Simulation summary

Calculations on GaZnIrSr [R3m] with DFT (PBEsol) yield a computed E_g of 0.00 eV.
With PBEsol+SOC, we obtain for fluorite-type LaH2 [Fm-3m] a computed E_g of 0.00 eV. As measured, it has a band gap of 0 eV (a metal, no gap).
Calculations on zinc hexafluorotitanate (ZnTiF6) [Fm-3m] with r2SCAN+D3(BJ) yield a computed E_g of 4.72 eV.
With BLYP, we obtain for Sc4C2SbAs [P-6m2] a computed E_g of 0.00 eV.
Calculations on CaYPd4Mg2 [P-6m2] with HSE06 hybrid DFT yield a computed E_g of 0.00 eV.
With DSH, we obtain for ZrCaN2 [P4/nmm] a computed E_g of 3.04 eV.
Calculations on FrCs2I3Br6 [C2/m] with DFT (PBEsol) yield a computed E_g of 1.79 eV.
Calculations on InHgPdBa [R3m] with HSEsol yield a computed E_g of 0.00 eV.
Calculations on CsRhS2 [Immm] with BEEF-vdW yield a computed E_g of 0.00 eV.
Calculations on Bi3Mg4K2Cs2Sb [I4mm] with HSE06 hybrid DFT yield a computed E_g of 1.05 eV.
With BEEF-vdW, we obtain for ordered InSiTe1.5S1.5 [Cm] a computed E_g of 0.72 eV.
Calculations on ordered Ge0.375Si0.625C [P3m1] with HSE06 hybrid DFT yield a computed E_g of 2.31 eV.